Simulation summary

formula  space group  case  observed  method  volume [Å³ per atom]
orthorhombic TaRuIrCo  Pmmm  -  -  DFT (PBEsol)  14
monoclinic Co₃NiSi₈  C2/m  -  -  PET-OMat-S (machine-learned potential)  13
cubic ZnCdRh₄O₈  F4̄3m  -  -  MACE-MPA-0 (machine-learned potential)  12
trigonal PbGe₁₁  P3m1  -  -  r2SCAN meta-GGA  24
rhombohedral HfZr₃C₃N  R3m  -0.8% (112̄0) biaxial strain  -  DFT (PBEsol)  12
monoclinic Pb₂ZrSnO₆  Cm  -  -  SevenNet-0 (machine-learned potential)  15
anatase-type zirconium dioxide  -  +1.5% uniaxial deformation along [001]  unstrained ZrO2 (P21/c): volume = 11.73 Å³/atom (298 K, diffraction)  DFT-LDA  14
WMoS4  P-3m1  -0.5% biaxial strain in the (0001) plane  -  SevenNet-0+D3(BJ) (machine-learned potential)  17
W3MoO12  P4/mmm  -  -  PET-OMat-S (machine-learned potential)  14
rhombohedral CoNiGe₄  R3̄m  -0.5% uniaxial deformation along [0001]  -  SevenNet-l3i5 (machine-learned potential)  15
zinc-blende ZnSe  F-43m  -  volume = 22.76 Å³/atom (diffraction)  PBE+D3(BJ)  23
trigonal WZrS₃Se  P3m1  +2.4% (0001) biaxial strain  -  PBE+D3(BJ)  21
monoclinic Ge₂SiN₄  Cc  -2% uniaxial deformation along [010]  -  DFT (PBEsol)  11
hexagonal TiCrP  P6̄2m  -  volume = 12.96 Å³/atom (diffraction)  PET-MAD-S 1.6 (machine-learned potential)  13
half-Heusler YNiBi  -  -  -  DFT (PBEsol)  22
tetragonal ordered Sn₀.₂₅Si₀.₇₅  P4̄m2  -  -  MACE-MPA-0 (machine-learned potential)  24